Calculated properties

Crystal, Space group, System, Method, Cell volume per atom [Å3/atom], experiment
Ce3Sn, Pm-3m, -, SevenNet-l3i5 (machine-learned potential), 27.7, volume 29.90 Å³/atom (diffraction)
Co9NbTaTi, P4mm, +0.8% biaxial strain in the (001) plane, PBEsol, 11.4, -